[revPBE] MgCu2 Laves phase: speed of sound for longitudinal waves = 4.89 km s⁻¹, shear wave velocity = 2.54 km s⁻¹, Debye temperature (ΘD) = 342 K [experiment: Debye temperature 336 K (C15, from elastic constants)]
[LAK] K (Im-3m): speed of sound for longitudinal waves = 2.48 km s⁻¹, shear wave velocity = 1.21 km s⁻¹, Debye temperature (ΘD) = 91.9 K [experiment: longitudinal speed of sound 2600 m/s, transverse speed of sound 1.22 km/s (293 K), Debye temperature 100 K]
[optB86b-vdW] yttrium lithium fluoride (No. 88): speed of sound for longitudinal waves = 5.67 km s⁻¹, shear wave velocity = 2.86 km s⁻¹, Debye temperature (ΘD) = 414 K
[DFT-r2SCAN] Li (Im-3m): speed of sound for longitudinal waves = 5.88 km s⁻¹, shear wave velocity = 2.87 km s⁻¹, Debye temperature (ΘD) = 308 K [experiment: longitudinal speed of sound 6.033 km/s, transverse speed of sound 2.3 km/s (polycrystal, 295 K, ultrasonic pulse-echo), Debye temperature 335 K (referred to 0 K)]